Computed values

Task: estimate the GGA-PBE result for Ti3PdGe2Si2 in Pm, #6.
Answer: cell volume per atom 16.2 Å3/atom

Q: What does MACE-MPA-0 (machine-learned potential) give for Na2TaBiO6 in P4/mmm (-2% uniaxial strain along [100])?
A: The cell volume per atom is 13.5 Å3/atom.

Q: What does GGA-PBE give for the Fe-Rh-Pb compound FeRh3Pb5 in Fmmm, #69?
A: The cell volume per atom is 21.7 Å3/atom.

Task: estimate the GGA-PBEsol result for Cd5S2SeTe2 in R3m, #160.
Answer: cell volume per atom 29.1 Å3/atom

Q: What does r²SCAN give for the sodium scandium zinc phosphide NaScZn4P4 in P2/m, #10?
A: The cell volume per atom is 17.7 Å3/atom.

Q: What does LDA give for B1 lead monotelluride?
A: The cell volume per atom is 32.1 Å3/atom.
When PbTe (Fm-3m) is measured, the volume is 33.36 Å³/atom (120 K, diffraction).

Q: What does SevenNet-0 (machine-learned potential) give for HfZrPt6B in P4mm?
A: The cell volume per atom is 15.8 Å3/atom.

Task: estimate the PET-MAD-S 1.6+D3(BJ) (machine-learned potential) result for GeSi2N4 in Cc (-2.4% uniaxial strain along [010]).
Answer: cell volume per atom 9.9 Å3/atom

Task: estimate the GGA-PBEsol result for 3C-carborundum (+1% [110] uniaxial strain).
Answer: cell volume per atom 10.4 Å3/atom
When unstrained SiC (F-43m) is measured, the volume is 10.35 Å³/atom (diffraction).

Task: estimate the SevenNet-0 (machine-learned potential) result for the lead tin titanium oxide Pb2SnTiO6 in Amm2, #38.
Answer: cell volume per atom 15.1 Å3/atom

Q: What does MACE-MPA-0+D3(BJ) (machine-learned potential) give for Cs2Zn3N2Se in P6/mmm?
A: The cell volume per atom is 28.4 Å3/atom.

Task: estimate the MACE-MPA-0 (machine-learned potential) result for the barium silver sulfide BaAg2S2 in P-3m1, #164 (biaxially strained by -1.5% in the (10-10) plane).
Answer: cell volume per atom 24.4 Å3/atom
Measurements on unstrained BaAg2S2 (P-3m1) find a volume of 23.97 Å³/atom (diffraction).

Task: estimate the GGA-PBEsol result for the Rh-Cu-Al compound RhCuAl2 in P4/mmm, #123.
Answer: cell volume per atom 13.2 Å3/atom

Q: What does GGA-PBEsol give for BaSrHfTiO6 in F-43m (-0.75% biaxial strain in the (001) plane)?
A: The cell volume per atom is 12.9 Å3/atom.

Q: What does PET-OMat-S (machine-learned potential) give for the potassium lanthanum silicide KLaSi4 in Pmmm, #47?
A: The cell volume per atom is 26.4 Å3/atom.

Q: What does PBE+U give for the magnesium manganese titanium oxide MgMnTi2O6 in R3, #146?
A: The cell volume per atom is 10.9 Å3/atom.

Task: estimate the GGA-PBEsol result for the lithium hafnium oxide Li8HfO6 in R-3, #148 (biaxially strained by +2.4% in the (0001) plane).
Answer: cell volume per atom 9.0 Å3/atom

Task: estimate the PET-MAD-S 1.6 (machine-learned potential) result for TaSiC2 in Pm, #6.
Answer: cell volume per atom 12.2 Å3/atom

Task: estimate the GGA-PBE result for InAuSeTe in R3m, #160 (+1.6% [0001] uniaxial strain).
Answer: cell volume per atom 32.7 Å3/atom

Task: estimate the GGA-PBE result for the Ti-Mo-Co-Al compound TiMoCoAl in Pmmm, #47 (biaxially strained by +1.5% in the (010) plane).
Answer: cell volume per atom 14.3 Å3/atom

Task: estimate the GGA-PBE result for the strontium lanthanum ruthenium oxide Sr2LaRuO6 in R-3, #148 (biaxially strained by +1.5% in the (11-20) plane).
Answer: cell volume per atom 15.3 Å3/atom

Q: What does CHGNet 0.3.0 (machine-learned potential) give for FeIr3 in Pm-3m (remark: not the ground state)?
A: The cell volume per atom is 13.7 Å3/atom.

Task: estimate the PET-OMat-S (machine-learned potential) result for the zirconium aluminum carbide Zr4Al3C6 in P63/mmc, #194 (+1% [11-20] uniaxial strain).
Answer: cell volume per atom 12.5 Å3/atom

Task: estimate the GGA-PBEsol result for cadmium metastannate in R32, #155 (biaxially strained by -1.6% in the (11-20) plane).
Answer: cell volume per atom 12.8 Å3/atom

Task: estimate the GGA-PBEsol result for the Au-Ni-Pd-Sn compound AuNiPdSn in P3m1, #156.
Answer: cell volume per atom 17.7 Å3/atom

Task: estimate the SevenNet-l3i5 (machine-learned potential) result for the scandium gallium aluminum nitride ScGaAl2N4 in Cm, #8 (P = 7.5 GPa).
Answer: cell volume per atom 11.4 Å3/atom

Q: What does SevenNet-l3i5 (machine-learned potential) give for Mg5Zn2O7 in Immm?
A: The cell volume per atom is 9.8 Å3/atom.

Q: What does GGA-PBEsol give for the Mn-Fe-Pt-Pd compound MnFePtPd in Cmmm, #65?
A: The cell volume per atom is 13.8 Å3/atom.

Q: What does GGA-PBEsol give for GaInNSb in P3m1, #156?
A: The cell volume per atom is 21.4 Å3/atom.

Q: What does SevenNet-l3i5 (machine-learned potential) give for the Ti-Al-Nb-Co compound TiAl2NbCo8 in P3m1, #156?
A: The cell volume per atom is 12.1 Å3/atom.

Q: What does GGA-PBE give for the tin silicide SnSi7 in P-43m, #215?
A: The cell volume per atom is 22.1 Å3/atom.

Q: What does rev-vdW-DF2 give for AlBN2 in P-62m, #189?
A: The cell volume per atom is 11.1 Å3/atom.